- V6InSn (space group Amm2): r²SCAN bulk modulus 119 GPa
- D019 Mn3Sn: r²SCAN bulk modulus 76 GPa [experiment: bulk modulus = 64.5 GPa (hexagonal kagome, antiferromagnetic, single crystal, 300 K, resonant ultrasound spectroscopy)]
- Sr3Zr2O7 (space group I4/mmm): r²SCAN bulk modulus 140 GPa
- Be2(BO3)(NO3) (space group P21): r²SCAN bulk modulus 72 GPa
- Ti2Mn3Si (space group P63/mmc, #194): GGA-PBEsol bulk modulus 227 GPa
- Ru4B5 (space group P63/mmc, #194): r²SCAN bulk modulus 319 GPa
- V3CoNi2Si3 (space group Pnma, #62): r²SCAN bulk modulus 174 GPa
- Li2MgTi3Sb2Te3 (space group R3m, #160): r²SCAN bulk modulus 54 GPa
- Fe2GeO4 (space group Fd-3m): r2SCAN+U bulk modulus 186 GPa [experiment: bulk modulus = 196 GPa]
- Mn6RuSn (space group P4/m, #83): r²SCAN bulk modulus 92 GPa
- Sc8Ti10N21 (space group C2/m, #12): r²SCAN bulk modulus 192 GPa
- Bi2SnO6 (space group Pna21, #33): r²SCAN bulk modulus 117 GPa